{"compound": "trigonal ScGe2SbTe5", "space_group": "P3m1", "system": "In_Ge defect (site 1 of 2), 1/8 substitution", "method": "rVV10", "lattice constant a [Å]": 4.292, "lattice constant c [Å]": 17.35, "mean distance from the doped site to its 6 nearest neighbours [Å]": 3.140, "change in volume per atom [%]": 0.792}
{"compound": "trigonal GaAl2N3", "space_group": "P3m1", "system": "(11-20) facet, 9.4 Å thick film", "method": "HSE06@PBE", "calculated smallest direct gap [eV]": 3.519, "measured": "GaAl2N3 (alloy, P63mc): band gap = 4.87 eV (film, optical transmittance and reflectance)"}
{"compound": "chalcopyrite zinc tin antimonide", "system": "(110) facet, 8.9 Å thick film", "method": "optB88-vdW", "electron affinity [eV]": 4.45}
{"compound": "bcc zirconium", "method": "DFT-r2SCAN", "density of states within about 0.4 eV of the Fermi level [states/eV per atom]": 1.820}
{"compound": "monoclinic NbWSeS3", "space_group": "Cm", "method": "PBE+D3(BJ)", "mean distance from S to its 3 nearest neighbours [Å]": 2.434, "mean distance from Se to its 3 nearest neighbours [Å]": 2.559}
{"compound": "monoclinic Sn2S3Se", "space_group": "C2/m", "method": "DFT (LDA)", "calculated smallest direct gap [eV]": 1.007}
{"compound": "InSbTe3", "space_group": "R3m", "system": "sheet, 2 layers", "method": "PBEsol+D3(BJ)", "remark": "doubtful", "density of states within about 0.2 eV of the Fermi level [states/eV per atom]": 0.114}
{"compound": "monoclinic GdY5", "space_group": "Pm", "method": "DFT-r2SCAN", "calculated band gap [eV]": 0.00}
{"compound": "orthorhombic AuHO2", "space_group": "Pmn21", "method": "HSE06@PBE", "calculated smallest direct gap [eV]": 3.208}
{"compound": "hexagonal WMoTe4", "space_group": "P-6m2", "system": "neutral Mo_W defect, 24-atom supercell, elemental reference states", "method": "DFT-r2SCAN", "remark": "doubtful: it includes the strain energy of another functional's geometry", "defect formation energy [eV]": -0.68}
{"compound": "CsYHgSe3", "space_group": "Cmcm", "system": "(110) surface, 8.1 Å film", "method": "rev-vdW-DF2", "remark": "doubtful: it includes the strain energy of another functional's geometry", "surface energy [J/m²]": 0.45}
{"compound": "Hf2ZrSe3S2Te", "system": "sheet", "method": "DFT-PBE", "electron affinity [eV]": 4.99}
{"compound": "Mo", "space_group": "Im-3m", "method": "DFT-PBEsol", "density of states within about 0.4 eV of the Fermi level [states/eV per atom]": 0.596}
{"compound": "MoWS2Te2", "space_group": "P-6m2", "system": "neutral H interstitial, under -0.75% of biaxial strain in the (0001) plane (on the ordered crystal's own axes), 24-atom cell, from the pure elements", "method": "PBE+D3(BJ)", "defect formation energy [eV]": 0.18}
{"compound": "rhombohedral Ge3Si", "space_group": "R3m", "system": "P_Ge defect (next to 1 Ge and 3 Si), 1/21 substitution", "method": "DFT-PBEsol", "remark": "doubtful", "substitution energy [eV]": 0.49}
{"compound": "Sc3AlN4", "space_group": "R-3m", "system": "neutral Sc vacancy (site 1 of 2), 32-atom cell", "method": "r²SCAN+D3(BJ)-ATM", "remark": "doubtful: the moment doesn't fit the electron count, so bands are partly filled on this k-mesh", "net spin moment of the cell [μB]": 2.017, "largest spin moment on one atom [μB]": 0.251}
{"compound": "cubic YSn3", "system": "(111) facet, 8.1 Å thick film", "method": "PW91", "work function [eV]": 4.04}
{"compound": "monoclinic Ta2Br5Cl3", "space_group": "Cm", "method": "DFT-PBE", "mean electron mass [electron masses]": 1.73}
{"compound": "orthorhombic TiPt3", "space_group": "Cmmm", "system": "neutral V_Pt defect (site 2 of 2), Pt-rich chemical potentials, 32 atoms per supercell, biaxial ε∥ = -0.5% in (110)", "method": "revPBE", "remark": "doubtful: it includes the strain energy of another functional's geometry", "defect formation energy [eV]": 1.53}
{"compound": "trigonal InAl5N6", "space_group": "P31m", "system": "Sn_Al defect (site 1 of 2), 1/15 substitution", "method": "DFT-r2SCAN", "lattice constant a [Å]": 5.553, "lattice constant c [Å]": 5.154, "mean distance from the doped site to its 4 nearest neighbours [Å]": 2.133, "change in volume per atom [%]": 3.080}
{"compound": "monoclinic Sc3In2N5", "space_group": "C2/m", "system": "Cd_In defect, 25% Cd doping", "method": "AM05", "calculated widest gap near the Fermi level [eV]": 1.620, "calculated gap between filled and empty levels [eV]": 0.000}
{"compound": "gallium antimonide", "system": "(110) film, roughly 9 Å in thickness, outermost Sb sites occupied by P", "method": "DFT-PBE", "ionization potential [eV]": 4.88}
{"compound": "trigonal WSSe", "space_group": "P3m1", "system": "sheet, thickness 1 layer", "method": "vdW-DF-cx", "remark": "doubtful", "ionization potential [eV]": 5.89}
{"compound": "TiSi", "system": "(010) film, about 8 Å thick, with Mo for the outermost Ti", "method": "DFT-PBE", "mean distance to the nearest neighbour [Å]": 2.641, "height between the outermost atoms [Å]": 6.356, "distance from a replaced site to the nearest atom of the rest of the film [Å]": 2.641}